First-principles data

- ordered Al$_{0.25}$Ga$_{0.75}$N in Amm2, no. 38: DFT-HSE06 density 5.220 g/cm³, mean distance to the nearest neighbour 1.903 Å, lattice constant a 3.162 Å, lattice constant b 7.717 Å, lattice constant c 7.619 Å, mean distance from Ga to its 4 nearest neighbours 1.945 Å
- Ba6ZrSe5O3 in Fmm2: DFT-PBEsol volume 29.3 Å³ per atom
- GeGaAsSe in P3m1, no. 156: r2SCAN+D3(BJ) density 5.036 g/cm³, mean distance to the nearest neighbour 2.438 Å, lattice constant a 3.775 Å, lattice constant c 7.915 Å, mean distance from the Se site to its 3 nearest neighbours 2.456 Å
- CdAs$_2$PbO$_6$ in R3, no. 146: DFT-HSE06 calculated smallest direct gap 2.240 eV
- CaAg$_2$S$_2$ in P$\bar{3}$m1, no. 164: optB88-vdW calculated band gap 0.81 eV
- Mn2Fe in C2/c: PET-OMat-S (machine-learned potential) volume 10.6 Å³ per atom
- BaRuCdH$_6$ in Cm, no. 8: DD-PBE0 calculated smallest direct gap 2.710 eV
- Sr3GaO in Pm-3m: DFT-PBEsol density of states within about 0.2 eV of the Fermi level 1.024 states/eV per atom, shear modulus (Hill average) 20.24 GPa, Young's modulus (Hill average) 52.45 GPa, elastic constant C11 57.08 GPa, elastic constant C12 35.68 GPa, elastic constant C44 30.97 GPa
- CoNi$_2$Pd in R$\bar{3}$m, no. 166: rev-vdW-DF2 density of states within about 0.2 eV of the Fermi level 1.209 states/eV per atom, mean Fermi velocity 3.062 10⁵ m/s, spin polarisation near the Fermi level -69.24 %, largest spin moment on one atom 1.751 μB
- ordered GaAs$_{0.8}$Sb$_{0.2}$ in I$\bar{4}$, no. 82: DFT-r2SCAN hole mass (harmonic mean over directions) 0.103 m_e
- Li2HgSnSeTe3 in Cm, +0.8% uniaxial strain along [010]: GW (G0W0 from r2SCAN) calculated band gap 1.48 eV
- Mn$_3$Mo in Immm, no. 71, -2.4% (001) biaxial strain, out-of-plane dimension fixed: WC magnetic moment 0.77 μB per atom
- YAu$_2$Si$_2$ in I4/mmm, no. 139: DFT-r2SCAN formation energy -0.61 eV per atom
- Pb2SO in Pmc21: rVV10 volume 25.1 Å³ per atom
- LaNiAs in I4$_1$md, no. 109: DFT-HSE06 (remark: without LO-TO splitting) highest zone-center phonon 243 cm⁻¹
- HfGeSe$_4$ in I4$_1$/a, no. 88, under uniaxial strain of +2.4% in the [100] direction, other dimensions fixed: DFT-PBEsol lowest optical phonon at the zone centre (negative if imaginary) 49.52 cm⁻¹
- Hg$_3$PtSn$_8$ in Pm$\bar{3}$m, no. 221: DFT (LDA) (remark: doubtful) density of states within about 0.4 eV of the Fermi level 0.536 states/eV per atom
- Sr$_2$YScNi$_4$Zn$_2$ in C222, no. 21, using the Sr$_2$YScPt$_4$Zn$_2$ cell parameters: DFT-r2SCAN (remark: without LO-TO splitting) highest zone-center phonon 187 cm⁻¹
- MgZnGeSe4 in I-4: r2SCAN+D3(BJ)-ATM calculated band gap 2.31 eV
- Mg2SiO4 in Fd-3m, +3% biaxial strain in the (110) plane: DFT-PBEsol lowest optical phonon at the zone centre (negative if imaginary) 171.8 cm⁻¹, mean electronic relative permittivity 3.151, long-wavelength refractive index (mean over directions) 1.775; vs observed: unstrained Mg2SiO4 (olivine): refractive index 1.65 (at 589 nm, mean index)
- MoGaO$_4$ in Cmmm, no. 65: DFT-HSE06 formation energy -1.84 eV per atom
- ordered HgSn$_{0.5}$Ge$_{0.5}$As$_2$ in I$\bar{4}$, no. 82: PBE0-1/3 volume 26.4 Å³ per atom
- cubic perovskite BaMoO3 in Pm-3m, +1% uniaxial strain along [001], other dimensions held: DFT-HSE06 density of states within about 0.2 eV of the Fermi level 0.324 states/eV per atom, energy relative to the unstrained cell 0.945 meV/atom, uniaxial stress, positive in tension 2.377 GPa
- CaSn2As in P4/mmm: DFT-HSE06 (remark: doubtful) mean Fermi velocity 8.433 10⁵ m/s
- Y$_3$GeSe$_2$ in C2/m, no. 12: DFT-HSE06 calculated band gap 0.00 eV
- HfPdCuSn in F$\bar{4}$3m, no. 216: DFT (LDA) (remark: without LO-TO splitting) highest zone-center phonon 166 cm⁻¹
- RbKS in Pnma, no. 62: r2SCAN+D3(BJ)-ATM formation energy -1.32 eV per atom
- β-MoSi$_2$ in P6$_2$22, no. 180, +2.4% isotropic strain within the (10$\bar{1}$0) plane: BEEF-vdW volume 14.0 Å³ per atom; vs observed: unstrained MoSi2 (I4/mmm): volume 13.42 Å³/atom (diffraction)
- SOBr$_2$ in P2$_1$/m, no. 11: PBEsol+D3 (remark: doubtful: it relaxed to a cell whose proportions differ from the given one's by over 8%) lowest optical phonon at the zone centre (negative if imaginary) 35.13 cm⁻¹
- BaAgZn$_2$ in R3m, no. 160: HISS calculated band gap 0.00 eV
- Pd$_3$Zn in Pmmm, no. 47: r2SCAN+SOC (remark: doubtful: the average over energy may be far from the value at the Fermi level itself, and can even change the other way) density of states within about 0.2 eV of the Fermi level 0.860 states/eV per atom
- Zr$_3$Zn in Pmmm, no. 47: DFT-PBEsol volume 19.8 Å³ per atom